Computed values

Formula; Symmetry; System; lab value; Functional; Remark; Result
magnesium manganite; R3m; -; MgMn2O4 (I41/amd): volume 10.88 Å³/atom (diffraction); PET-OMat-S (machine-learned potential); not the ground state; cell volume per atom 11.2 Å³/atom
BaAg2Si; R3m; -; -; MACE-MPA-0 (machine-learned potential); -; "single-crystal elastic constant C44 9.84 GPa; ν_VRH 0.362; longitudinal wave velocity of the polycrystalline aggregate 3.107 km/s; polycrystalline transverse sound velocity 1.443 km/s; θ_D from the mean sound velocity 162.4 K"
TiRhCu2Ni2; Imm2; -; -; LDA; -; electronic DOS in a window of about ±0.2 eV centered on the Fermi energy 0.821 states/eV per atom
PtAg3; Pm-3m; under 8 GPa; -; GGA-PBEsol; -; calculated bandgap energy 0.00 eV